Simulation summary

PBEsol predicts that ZrN (space group P63/mmc) (-1.5% biaxial strain in the (0001) plane) has a frequency of the lowest Γ-point optical mode (negative values denote imaginary frequencies) of 189.2 cm-1.

MACE-MPA-0 (machine-learned potential) predicts that ordered Hf$_{0.75}$Zr$_{0.25}$N (space group C2/m) has a frequency of the lowest Γ-point optical mode (negative values denote imaginary frequencies) of 88.65 cm-1.

PBEsol gives RuAl$_{2}$ (space group I4/mmm) (-1.5% [100] uniaxial strain, lateral dimensions fixed) (remark: without LO-TO splitting) a maximum zone-center phonon frequency (no LO-TO splitting) of 458 cm-1.

PET-MAD-S 1.6+D3(BJ) (machine-learned potential) predicts that GaAl$_{3}$P$_{3}$As (space group Cm) (+2% biaxial strain in (001), no Poisson relaxation) has an E$_{strained}$ − E$_{unstrained}$ of 9.294 meV/atom and an average in-plane stress (σ$_{xx}$ + σ$_{yy}$)/2 (tensile > 0) of 3.421 GPa.

PBEsol predicts that ZrNb$_{5}$CN$_{5}$ (space group P4mm) has a formation energy of -1.25 eV per atom.

PET-OMAD-S (machine-learned potential) gives A15 Mo3Ga (space group Pm-3n) (at 3 GPa) a V/N of 14.6 Å³ per atom. Measurements on Mo3Ga (Pm-3n) at ambient pressure find a volume of 15.05 Å³/atom (35 K, diffraction).

PBE predicts that W2NbGeSi5 (space group Cm) has a density of states within about 0.2 eV of the Fermi energy of 0.266 states/eV per atom.

PBEsol gives ordered PbSe$_{0.5}$Te$_{0.5}$ (space group Cm) a density ρ of 8.361 g/cm^3, a mean NN distance of 3.099 Å, an a-axis length of 23.03 Å, a length of lattice vector b of 4.436 Å, a c of 7.682 Å and an angle between the a and c axes of the conventional cell of 109.5 °.

PBEsol gives Sr$_{2}$TiSnO$_{6}$ (space group P4/mmm) (+1% [100] uniaxial strain, lateral dimensions fixed) an E$_{strained}$ − E$_{unstrained}$ of 1.027 meV/atom and a uniaxial stress (tension positive) of 2.977 GPa.

PBE predicts that CdSnZn2O4 (space group C2/m) has a density ρ of 6.744 g/cm^3, a mean NN distance of 2.190 Å, an a-axis length of 10.95 Å, a length of lattice vector b of 3.156 Å, a c of 6.117 Å and an angle between the a and c axes of the conventional cell of 97.18 °.

PET-OMat-S (machine-learned potential) gives CsCl-type ThBi a longitudinal sound velocity v$_{l}$ (polycrystalline) of 2.934 km s⁻¹, a transverse acoustic velocity v$_{T}$ in polycrystalline form of 1.343 km s⁻¹ and a Θ$_{D}$ (elastic) of 144.0 K.

PBEsol gives ordered NiSi$_{0.25}$Ge$_{0.75}$ (space group Pm) a V/N of 12.8 Å³ per atom.

rev-vdW-DF2 predicts that BN (space group Fmm2) (+3% biaxial strain in the (010) plane) has an a-axis length of 2.589 Å, a length of lattice vector b of 6.607 Å, a c of 4.478 Å, a density ρ of 2.151 g/cm^3, a mean NN distance of 1.494 Å and a shortest center-to-vertex distance in the N coordination polyhedron of 1.494 Å. When unstrained BN (phase not stated) is measured, the density is 2.27 g/cm³ (theoretical full density, non-cubic form).

GFN1-xTB (tight binding) gives In2PAs (space group P3m1) a B$_{0}$ of 61 GPa.

PBEsol gives Zn$_{3}$STe$_{2}$ (space group P$\bar{3}$m1) a density of states within about 0.2 eV of the Fermi energy of 0.353 states/eV per atom.

PBE predicts that Y₂MnC₄ (space group Ibam) has a magnetic moment per atom of 0.13 μB/atom.

CHGNet 0.3.0 (machine-learned potential) gives NbMoGe$_{2}$Si$_{2}$ (space group F222) (-1.5% [100] uniaxial strain) a V/N of 15.1 Å³ per atom.

WC gives InAlO$_{3}$ (space group C2/m) (remark: doubtful: it includes the strain energy of another functional's geometry) a formation energy of -2.30 eV per atom.

HSEsol gives Sc$_{2}$GaAlO$_{6}$ (space group Cm) a calculated E$_{gap}$ of 5.55 eV.

PBE+D3 gives InGaAlP$_{3}$ (space group P3m1) (P3m1-ordered, unlike-pair fraction 0%) (remark: doubtful: it includes the strain energy of another functional's geometry) an E$_{rel}$ (reference: P3m1 ordering, 33% unlike pairs) of -0.509 meV/atom.

PBEsol predicts that BiVO$_{4}$ (space group P4/nbm) (-1% isotropic strain within the (001) plane) has a perpendicular strain ε$_{⊥}$ along the (001) normal of 0.990 %.

PBE gives Na2ReMoO6 (space group R-3) a V/N of 11.7 Å³ per atom.

r2SCAN gives hunchunite (Au$_{2}$Pb) (+2% biaxial strain in (001), no Poisson relaxation) an average in-plane stress (σ$_{xx}$ + σ$_{yy}$)/2 (tensile > 0) of 3.511 GPa.

LAK gives Zr2CN (space group R-3m) a density of states within about 0.2 eV of the Fermi energy of 0.236 states/eV per atom and an average Fermi velocity of 8.626 10⁵ m/s.